Calculated properties

formula, symmetry, method, result, observed
α-calcium silicon nitride, -, BEEF-vdW, length of lattice vector a 5.167 angstrom; b lattice parameter 10.286 angstrom; c 14.857 angstrom, "a = 5.123, b = 10.207, c = 14.823 Å (150 K, X-ray diffraction, on the paper's own axes)"
inverse spinel nickel ferrite, Imma, DFT-HSE06, isotropic shear modulus 79.0 GPa; isotropic Young's modulus 209 GPa; effective isotropic Poisson ratio 0.326, "NiFe2O4 (Fd-3m): shear modulus = 73.4 GPa (polycrystal, 298 K), Young's modulus = 180 GPa, Poisson's ratio = 0.327 (polycrystal, 298 K)"